Calculated properties

Compound & Space group & Method & Theoretical energy gap [eV] & experimental value \\
\hline
rhombohedral FeF3 & - & HSE06 & 5.41 & - \\
TaMo2 & I4/mmm & r2SCAN & 0.00 & - \\
pyrite-type PtP2 & Pa-3 & HSE06 & 1.69 & - \\
Ba4Ir3O10 & P21/c & r2SCAN & 0.00 & - \\
fergusonite YNbO4 & C2/c & HSE06 & 5.13 & band gap 4.1 eV (powder, absorption edge and luminescence excitation) \\
wurtzite MgTe & - & G0W0 with spin-orbit coupling & 3.88 & band gap 3.49 eV (β, wurtzite, direct) \\
YInS3 & Cmc21 & HSE06+D3 & 2.83 & - \\
Ti2ON2 & P1 & HSE06 & 2.14 & - \\